Computed values

N2 O1 Ti2 in Cmc2_1, #36; RPBE; cell volume per atom 17 A^3/atom
ordered Sn0.2Si0.8C in P3m1, #156; GFN1-xTB (tight binding); bulk modulus K 199 GPa
diamond cubic silicon; rSCAN; bulk modulus K 97 GPa; vs measured: bulk modulus = 99 GPa (experimental reference value)
Pb1 S2 Sn1 in Cm, #8, -3% equibiaxial strain in (010); PBEsol; cell volume per atom 24 A^3/atom
Cd2 Cl1 Sb1 in R-3m, #166; PW91; calculated band gap 0.0 eV
CsCl-type cesium auride; r²SCAN; calculated band gap 1.3 eV; vs measured: optical gap = 2.6 eV (CsCl type, 298 K)
KLaTi2O6 in P4/mmm, -1% biaxial strain in the (001) plane; LDA; ε⊥ (normal to the (001) plane) 0.726 %
Li8 O6 Zr1 in R-3, #148; HSE06@PBE; calculated band gap 7.0 eV
ZrSi2 in Cmcm, -1% biaxial strain in the (001) plane; revPBE; density of states within about 0.2 eV of the Fermi energy 0.207 states/eV per atom
ordered Ca0.5Sr0.5TiO3 in Pmm2, #25; PBE; cell volume per atom 12 A^3/atom
InGa5N6 in P3m1; PET-OMAD-S (machine-learned potential); cell volume per atom 12 A^3/atom
H4 Li2 Pd1 in I4/mmm, #139; PBE; elastic constant C13 3.94 GPa; elastic constant C33 65.00 GPa; elastic constant C44 4.19 GPa; Hill-averaged Poisson ratio 0.303
ordered PbHf0.5Ti0.5O3 in I4mm, #107; PBEsol (remark: without LO-TO splitting); maximum zone-center phonon frequency (no LO-TO splitting) 813 cm-1
SnF2 (tin(II) fluoride) in P4_2/mnm, #136; r²SCAN (remark: doubtful: it includes the strain energy of another functional's geometry); formation energy from the elements -2.2 eV per atom; vs measured: SnF2 (C2/c): formation enthalpy = -672.1 kJ/mol (at 298 K, by solution calorimetry)
ellisite (Tl3AsS3); rSCAN; electron effective mass 0.43 m_e
F9 Fe2 K3 Zn1 in P4/mmm, #123; PBE+U; formation energy from the elements -2.8 eV per atom
Th2In in I4/mcm; r²SCAN+SOC; density of states within about 0.2 eV of the Fermi energy 0.927 states/eV per atom
Se1 Te1 V1 in P-6m2, #187; PBE+D3(BJ); formation energy from the elements -0.5 eV per atom
ordered Sn0.125Si0.375Ge0.5 in Amm2, #38; PBE; lattice parameter a 4.068 Å; b-axis length 8.152 Å; cell length c 11.53 Å; density 4.288 g/cm3; nearest-neighbor distance averaged over all atoms 2.457 Å; shortest center-to-vertex distance in the Ge coordination polyhedron 2.409 Å
CuIn4 in I4/mmm; PBE; lattice parameter a 3.303 Å; cell length c 21.62 Å; density 7.358 g/cm3; nearest-neighbor distance averaged over all atoms 3.047 Å
rock-salt calcium sulphide; PBE+D3 (remark: without LO-TO splitting); maximum zone-center phonon frequency (no LO-TO splitting) 225 cm-1; vs measured: highest zone-centre phonon = 232 cm⁻¹ (infrared spectroscopy)
ordered HgS0.6Se0.2Te0.2 in R3m, #160; Stillinger-Weber (force field); cell volume per atom 27 A^3/atom
HfPbSi2O8 in I-4m2; MACE-MPA-0 (machine-learned potential); elastic constant C44 71.33 GPa
RuCoNi in P3m1; PBE; Drude plasma energy ħω_p along the c axis 4.599 eV; ρ0λ averaged over transport directions 5.514 10⁻¹⁶ Ω m²; ab-plane ρ × λ 4.580 10⁻¹⁶ Ω m²; ρ × λ parallel to the c axis 9.315 10⁻¹⁶ Ω m²